{"formula": "HgGaAlS3Se", "sg": "No. 1", "xc": "r2SCAN meta-GGA", "V/N [Å³/atom]": 23.6}
{"formula": "Cu2CdPbS2Se2", "sg": "No. 42", "xc": "DFT-LDA", "V/N [Å³/atom]": 22.4}
{"formula": "Au3Cd", "sg": "No. 221", "lab value": "Au3Cd (P4/mmm): volume = 17.46 Å³/atom (diffraction)", "xc": "MS-B86bl", "V/N [Å³/atom]": 17.7}
{"formula": "Ag2HgGeS2Se2", "sg": "Fmm2", "xc": "B1WC", "V/N [Å³/atom]": 24.0}